DFT results

Calculations on a (11-20)-oriented AlBN2 surface [P3m1, #156] (5.7-Å-thick slab) with PBE0@PBE yield an ionization potential of 6.50 eV. With DFT (PBEsol), we obtain for a (110)-oriented B3 AlP surface (17.5-Å-thick slab) an ionization potential of 5.70 eV. With DFT (PBEsol), we obtain for a film with its surfaces parallel to the (11-20) planes of ordered Cd0.5Zn0.5S (around 8 Å in thickness, indices relative to the ordered structure's axes, outermost S exchanged for Se) an ionization potential of 6.03 eV. With DFT-LDA, we obtain for a (001)-oriented TiGe2O6 surface [C2, #5] (17.3-Å-thick slab) an ionization potential of 8.61 eV. With HSE06 hybrid DFT, we obtain for a two-dimensional (2D) nanosheet of BiSbTe3 [R3m, #160] (3-layer stack) (remark: doubtful) an ionization potential of 4.96 eV. Calculations on a (10-10)-oriented Al2ScN3 surface [P-3m1, #164] (9.1-Å-thick slab) with DFT (PBE) yield an ionization potential of 4.11 eV. With HSE06@PBE, we obtain for a film with its surfaces parallel to the (11-20) planes of ordered Ga0.5Al0.5N (thickness ≈ 8 Å) an ionization potential of 6.59 eV. With PBEsol+U, we obtain for the (001) face of TiO2(B) (12.4-Å-thick slab) an ionization potential of 6.79 eV. In the lab, TiO2 (P42/mnm) shows an ionisation energy of 7.57 eV (single crystal, (001) face, UPS work function plus XPS valence-band edge). Calculations on a (0001)-oriented β-Si3N4 surface (5.9-Å-thick slab) with HSE06 hybrid DFT yield an ionization potential of 7.01 eV. With DFT (PBEsol), we obtain for the (100) surface of SiO2 [P21] (8.7 Å film) an ionization potential of 8.28 eV. Measurements on SiO2 (amorphous) find an ionisation energy of 9.4 eV. With DFT (PBEsol), we obtain for a (110)-oriented Ta2O5 surface [Cmmm, #65] (11.1-Å-thick slab) an ionization potential of 6.55 eV. Calculations on the (110) surface of zinc-blende CdTe [F-43m] (11.7 Å film) with HSE06@PBE yield an ionization potential of 5.70 eV. As measured, it has an ionisation energy of 5.78 eV ((110) face). With HSE06@PBE, we obtain for a two-dimensional (2D) nanosheet of SnGeSeTe [Pmc2_1, #26] (3-layer stack) (remark: doubtful) an ionization potential of 4.51 eV. With HSE06@PBE, we obtain for a (010)-oriented MgSnO2 surface [P2_1/m, #11] (5.3-Å-thick slab) an ionization potential of 5.18 eV. Calculations on the (110) face of clausthalite (PbSe) (17.4-Å-thick slab) with DFT-LDA yield an ionization potential of 4.79 eV. Calculations on a (001)-oriented β-ZnP2 surface [P2_1/c, #14] (7.4-Å-thick slab) with HSE06@PBE (remark: doubtful: the step to a band edge, which was taken from another method's bands, may not hold here) yield an ionization potential of 5.26 eV.